Computed values

- (100)-oriented TiCs2BrICl4 surface (space group I4mm), film 14.8 angstroms in thickness: r2SCAN meta-GGA (remark: doubtful: it includes the strain energy of another functional's geometry) surface energy γ 0.09 J m-2
- rhombohedral GeSe (space group R3m), two-dimensional (2D) nanosheet, 2-layer slab: DFT-LDA (remark: doubtful) ionisation energy 5.60 eV; vs measured: GeSe (orthorhombic (GeS-type, Pnma)): ionisation energy = 5.47 eV (photoemission)
- SiGe5N8 (space group Pm), C_N (site 1 of 8), substituted fraction x = 1/16: DFT (PBEsol) net spin magnetic moment per cell 1 μ_B, highest spin moment of any atom 0.237 μ_B
- scandium gallium nitride (ScGaN2) (space group R-3m), (11-20)-oriented surface, film 7.7 angstroms in thickness: DFT (PBE) E_vac − E_CBM 3.08 eV
- Ba2N (space group R-3m): PET-OMAD-S (machine-learned potential) mean atomic volume 34.4 Å³ per atom; vs measured: volume = 35.03 Å³/atom (293 K, diffraction)
- tantalum nitride (TaN) (space group P-62m), (10-10)-oriented surface, film 16.6 angstroms in thickness: DFT (PBE) surface energy γ 2.63 J m-2
- manganese telluride (MnTe) (space group P63/mmc): SevenNet-0 (machine-learned potential) (remark: doubtful: it relaxed to a cell whose proportions differ from the given one's by over 8%) mean atomic volume 22.9 Å³ per atom; vs measured: MnTe (Fm-3m): volume = 26.73 Å³/atom (diffraction)
- double perovskite ScNaCs2F6: DFT-LDA calculated Eg 7.12 eV
- La3ZnO4 (space group P-43m): DFT (PBE) (remark: doubtful) DOS near EF (about ±0.4 eV) 0.511 states/eV per atom
- rutile-type NiF2, neutral V_Ni, supercell of 24 atoms: vdW-DF-cx (remark: doubtful: the moment doesn't fit the electron count, so bands are partly filled on this k-mesh) net spin magnetic moment per cell 2.103 μ_B, highest spin moment of any atom 1.629 μ_B
- Ba2SrZr2SnO9 (space group P3m1): MACE-MPA-0 (machine-learned potential) maximum phonon frequency at Γ (simulation cell) 744.0 cm⁻¹, formation energy referenced to the P-3m1 phases of Ba2SrZr3O9 and Ba2SrSn3O9 -13.10 meV atom⁻¹
- tantalum niobium silicide (Ta2NbSi6) (space group C222), (001)-oriented surface, film 13.2 angstroms in thickness: DFT (PBE) surface energy γ 2.39 J m-2